## NaCrMn3O8 [P-1]
r2SCAN results
remark: doubtful: it includes the strain energy of another functional's geometry
ΔE_f: -2.11 eV per atom

## MnCo2Ni [P4/mmm]
MACE-MPA-0 (machine-learned potential) results
volume: 11.4 A^3/atom

## LiBr [F-43m]
GW (G₀W₀@PBE) results
calculated direct band gap: 7.547 eV
measured: LiBr (Fm-3m): band gap = 7.9 eV

## CrWMoO9 [P2/m]
revTPSS results
density of states N(E) averaged over approximately E_F ± 0.4 eV: 0.237 states/eV per atom

## YAlSi2O7 [C2]
PBEsol results
bulk modulus B_0: 158 GPa

## 3R-MoSSe, +1% uniaxial deformation along [11-20]
GFN1-xTB (tight binding) results
remark: doubtful
electron effective mass: 0.88 m₀

## MnPt2Co9 [P-3m1]
LDA results
density of states N(E) averaged over approximately E_F ± 0.4 eV: 1.527 states/eV per atom
spin polarization near E_F: -17.96 %
maximum site-projected spin moment: 2.136 μ_B

## LiTaF3 [R-3]
LDA+U results
remark: doubtful
harmonic average of the effective mass of holes over crystal directions: 0.229 m₀

## GaAl2N3 [P3m1]
HSE06@PBE results
calculated band gap: 4.13 eV
measured: GaAl2N3 (alloy, P63mc): band gap = 4.87 eV (film, optical transmittance and reflectance)

## HfC [P6_3/mmc]
WC results
density of states N(E) averaged over approximately E_F ± 0.2 eV: 0.087 states/eV per atom

## GeS [F-43m]
LDA results
volume: 25.8 A^3/atom
measured: GeS (Pnma): volume = 20.54 Å³/atom (diffraction)

## SiO2 [P3_121]
PBEsol results
volume: 12.8 A^3/atom
measured: volume = 12.56 Å³/atom (diffraction)

## chalcopyrite MgSiN2 [I-42d]
r2SCAN results
elastic stiffness coefficient c13: 161.1 GPa
elastic stiffness coefficient c33: 212.7 GPa
elastic stiffness coefficient c44: 182.4 GPa
ν_H: 0.261
polycrystalline P-wave velocity: 10.23 km s⁻¹
S-wave velocity of the polycrystalline material: 5.816 km s⁻¹
measured: MgSiN2 (Pna21): Poisson's ratio = 0.246 (powder), longitudinal speed of sound = 10.33 km/s (polycrystal), transverse speed of sound = 5.99 km/s (polycrystal)

## Mg2HfTiO6 [I4mm]
RPBE results
remark: doubtful
harmonic average of the effective mass of holes over crystal directions: 2.248 m₀

## α-GeTe [R3m], +1.5% biaxial strain parallel to (0001)
PBE results
volume: 28.6 A^3/atom
measured: unstrained GeTe (Fm-3m): volume = 27.16 Å³/atom (diffraction)

## C15 ZrCo2 [Fd-3m]
WC results
net magnetic moment μ: 0.00 μB per atom